C20H14N2 (P-1): calculated and measured properties

Volume: lab: 9.23 Å³/atom (293 K, diffraction); 9.28 Å³/atom (296 K, diffraction) | calculated: PET-OMat-S+D3(BJ) (machine-learned potential) 9.281 Å³/atom; HSE06+D3 9.099 Å³/atom; r²SCAN+D3(BJ)-ATM 8.968 Å³/atom